compound & symmetry & case & experiment & method & formation energy [eV atom⁻¹] \\
\hline
TiWGe2 & P4mm & - & - & r2SCAN meta-GGA & -0.14 \\
HfZrBSi & P4/mmm & - & - & MACE-MPA-0 (machine-learned potential) & -0.37 \\
wurtzite BP & - & - & BP (F-43m): formation enthalpy = -115.5 kJ/mol (298 K, fluorine combustion calorimetry) & PBE+D3 & -0.45 \\
HfTa3Al2C2 & P3m1 & - & - & DFT (PBEsol) & -0.63 \\
GaAlBP3 & P3m1 & - & - & PET-OMAD-S (machine-learned potential) & -0.24 \\
Rb4Br3Cl & Pm-3m & - & - & DFT (PBEsol) & -1.88 \\
HfPt2Sn & Fm-3m & - & - & DFT (PBEsol) & -0.77 \\
HfTaC2 & P4/mmm & 1 + 1 superlattice & - & r2SCAN meta-GGA & -0.96 \\